Computed values

Compound; Symmetry; System; experiment; Theory; Remark; Result
TeSe3O; P1; +2% biaxial strain in the (010) plane; -; r2SCAN+D3(BJ)-ATM; -; calculated E_g^dir 1.600 eV
CuAuCs4As2; C2/m; -; -; r2SCAN; -; formation enthalpy -0.53 eV/atom
AuLa2LiO2Te2; P-4m2; -; -; HSE06; -; formation enthalpy -2.25 eV/atom
wurtzite cadmium telluride; P63mc; strained +3% in shear between [11-20] and [1-100]; unstrained CdTe (F-43m): highest zone-centre phonon 141 cm⁻¹ (Raman scattering); r2SCAN; without LO-TO splitting; highest optical phonon frequency at Γ 142 cm⁻¹
Pd2Nb3; I4/mmm; -3% (001) biaxial strain; -; r2SCAN; -; softest optical mode frequency at q = 0 (negative if unstable) 84.99 cm⁻¹
In2Sc2N; R-3m; -; -; HSE06; doubtful: it includes the strain energy of another functional's geometry; formation enthalpy -1.00 eV/atom
TiAl2Si; I4/mmm; -; -; PBEsol; -; volume 14.7 Å^3/atom
AgSeO3; P21/m; +4.5% biaxial strain in the (001) plane; -; HSE06; -; "lattice parameter a 5.663 Å; lattice parameter b 7.330 Å; c 6.691 Å; calculated density 5.754 g/cm³; ⟨d_NN⟩ 1.845 Å; minimum first-shell coordination distance d_min of O 1.633 Å"
NiAg7; Fm-3m; -; -; r2SCAN; -; electron-phonon resistivity at 300 K 3.1 μΩ cm
TaBiSr2O6; Fm-3m; -; -; r2SCAN; -; hole effective mass (harmonic mean over directions) 0.350 mₑ
YLiRb2Br6 elpasolite; -; -; -; HSE06; -; calculated E_g^dir 5.370 eV
GaZnTaSi; I-4m2; -; -; MACE-MPA-0 (machine-learned potential); -; softest optical mode frequency at q = 0 (negative if unstable) 87.07 cm⁻¹
Ag2MgGeS4; P-42m; -; -; PBEsol; -; softest optical mode frequency at q = 0 (negative if unstable) 25.03 cm⁻¹
In4Al2AsP5; P3m1; -; -; PBEsol; -; "hole effective mass (harmonic mean over directions) 0.192 mₑ; modulus of rigidity (Hill average) 34.50 GPa; Hill-averaged Young's modulus 88.98 GPa; C11 123.2 GPa; C12 47.29 GPa"
PbFCl-type lanthanum fluoride selenide; -; -; -; PBEsol; -; formation enthalpy -3.03 eV/atom
Zn4Bi2IBr; I-4; -; -; HLE17; -; electron band mass 0.06 mₑ
As2O2Te; I4/mmm; -; -; RPA@r2SCAN; -; formation enthalpy -0.40 eV/atom
Y3Ca; Pmm2; -; -; r2SCAN; doubtful; "EPC constant λ 0.799; 300 K electron mean free path 1.320 nm"
purple plague (AuAl2); -; -; volume 18.00 Å³/atom (diffraction); SOGGA; -; volume 17.9 Å^3/atom
FeKO6Cl; P312; -; -; PBEsol; -; softest optical mode frequency at q = 0 (negative if unstable) 101.0 cm⁻¹
Mn2PtSn; F-43m; -; -; r2SCAN; not the ground state; formation enthalpy -0.24 eV/atom
LaW2Si2C; P4/mmm; -; -; r2SCAN; -; "ab-plane electron-phonon resistivity at 300 K 34.84 μΩ cm; ρ_ph(300 K) along c 46.63 μΩ cm; EPC constant λ 0.536; 300 K electron mean free path 4.603 nm"
Au3Ta2; Fmmm; -; -; LDA; -; average DOS within approximately ±0.4 eV of the Fermi level 0.670 states/eV per atom
ZnSr2Ba; P4mm; -; -; r2SCAN; -; calculated band gap 0.00 eV